Computed values

## NdPd2Si in Pnma
r2SCAN meta-GGA results
density: 8.64 g/cm³
energy above competing phases: 0 meV/atom
states at Fermi level: 0.40 per eV per atom

## Li$_2$Pb$_2$S$_3$(01$\bar{1}$5) in R$\bar{3}$m
r2SCAN+rVV10 results
ionization potential: 4.5 eV

## UCr$_2$Al$_{20}$ in Fd$\bar{3}$m
r2SCAN meta-GGA results
energy of formation: -0.1 eV per atom

## Sr23ZnNi24O72 in Cm, no spin
r2SCAN+U results
density: 5.34 g/cm³

## Ba$_3$Ru$_2$O$_9$(10$\bar{1}$4) in R$\bar{3}$m, slab: large
r2SCAN meta-GGA results
adsorption energy of H by r2SCAN: -1.74 eV
adsorption energy of S by r2SCAN: -0.05 eV
adsorption energy of H less that of S by r2SCAN: -1.69 eV

## Ti$_5$CuSn$_3$ in P6$_3$/mcm
r2SCAN meta-GGA results
net moment: 0.3 μB per atom

## Cu2HgSiS4 in Pmn21
r2SCAN+rVV10 results
density-of-states mass of the electrons: 0.22 mₑ
density-of-states mass of the holes: 1.47 mₑ
electrons' least distance to the next band, among the states near their edge: 0.50 eV
electron mass in the lightest direction: 0.18 mₑ
electron mass in the heaviest direction: 0.34 mₑ
distance from the electrons' edge to the other spin's: 0.00 eV

## D03 Fe$_3$Ge
r2SCAN meta-GGA results
largest atomic moment: 2.71 μB
magnetisation: 1.76 T
size of the spin polarisation at Fermi level: 47 %
lead of parallel spins over the best other order: 96 meV per magnetic atom
expt.: saturation moment per atom = 1.323 μB (saturation magnetisation); Fe3Ge (Pm-3m): ordered moment = 2.2 μB (for Fe, by magnetisation measurements)